tetragonal Sc-Ru-Tl compound Sc3Ru2Tl (space group P4/mmm), using the Sc3Ru2Al cell parameters
functional: PET-OMAD-S (machine-learned potential)
remark: without LO-TO splitting
highest Γ-point phonon frequency: 351 cm⁻¹

InN (space group F-43m), at 7.5 GPa
functional: DFT-PBEsol
remark: without LO-TO splitting
highest Γ-point phonon frequency: 488 cm⁻¹
measured: InN (F-43m): highest zone-centre phonon 457 cm⁻¹ (film, Raman scattering)

L12 GaFe3 (space group Pm-3m), +2% biaxial strain parallel to (001), zero out-of-plane strain
functional: HSE03
remark: without LO-TO splitting
highest Γ-point phonon frequency: 273 cm⁻¹

AgCuZn2 (space group Pmm2)
functional: DFT-PBEsol
remark: without LO-TO splitting
highest Γ-point phonon frequency: 218 cm⁻¹

L10 CoPt (space group P4/mmm)
functional: MEAM (force field)
remark: without LO-TO splitting
highest Γ-point phonon frequency: 222 cm⁻¹

monoclinic zirconium triselenide (space group P2_1/m), uniaxial strain ∥ [010]: +2%, transverse dimensions constant
functional: r2SCAN+D3(BJ)
remark: without LO-TO splitting
highest Γ-point phonon frequency: 303 cm⁻¹
measured: unstrained ZrSe3 (ZrSe3 type, P21/m): highest zone-centre phonon 302 cm⁻¹ (Ag mode, Se-Se pair stretch, Raman)

orthorhombic HZO (space group Pmn2_1)
functional: DFT-r2SCAN
remark: without LO-TO splitting
highest Γ-point phonon frequency: 703 cm⁻¹

SrLi2SiTe4 (space group I-42m), +1.6% biaxial strain in the (001) plane
functional: DFT-PBEsol
remark: without LO-TO splitting
highest Γ-point phonon frequency: 346 cm⁻¹